Calculated properties

| Formula | Symmetry | Functional | Cell volume per atom [Å³ per atom] | lab value |
|---|---|---|---|---|
| tetragonal Y2MnIr4Si3 | P-4m2 | DFT (r2SCAN) | 17 | - |
| Sc3NiZn2 | P4/mmm | DFT (r2SCAN) | 17 | - |
| monoclinic Cu5Au6Ga | P2/m | DFT (r2SCAN) | 15 | - |
| C20H16N2 | P21 | r2SCAN+rVV10 | 9 | - |
| orthorhombic Nb2FeSi2 | Immm | DFT (r2SCAN) | 14 | - |
| NdNi2P2 | I4/mmm | DFT (r2SCAN) | 15 | - |
| monoclinic Zr3Fe5P4 | Pm | DFT (r2SCAN) | 14 | - |
| tetragonal EuRh2Si2 | I4/mmm | DFT (r2SCAN) | 17 | - |
| tetragonal Sc2Pt2Sn | P4/mbm | DFT (r2SCAN) | 19 | - |
| NaLiFe(PO4)F | Pnma | r2SCAN+U | 11 | volume 11.11 Å³/atom (300 K, diffraction) |
| V2PTe2 | R-3m | r2SCAN+rVV10 | 21 | - |
| monoclinic Ba6PTe2I3 | C2/m | r2SCAN+rVV10 | 41 | - |
| tetragonal MnFe3 | I4/mmm | DFT (r2SCAN) | 12 | - |
| Al2AmBr8 | P2/c | r2SCAN+rVV10 | 32 | - |
| orthorhombic CdAmTiSbO7 | Imma | DFT (r2SCAN) | 12 | - |
| monoclinic Tl3NdSb2Se6 | C2/m | r2SCAN+rVV10 | 29 | - |
| MgAu2In | Pm | DFT (r2SCAN) | 20 | - |
| La2NiIr3P4 | P-4m2 | DFT (r2SCAN) | 17 | - |
| Cs2RbCuF6 | Fm-3m | DFT (r2SCAN) | 19 | - |
| monoclinic ScPaCl6 | C2/m | r2SCAN+rVV10 | 27 | - |
| Mg4PdGa | I422 | DFT (r2SCAN) | 19 | - |
| rhombohedral Ag4CdCl8 | R-3 | r2SCAN+rVV10 | 24 | - |
| triclinic SbI5Cl6 | P-1 | r2SCAN+rVV10 | 36 | - |
| tetragonal Mn7GaN2 | P4/mmm | DFT (r2SCAN) | 12 | - |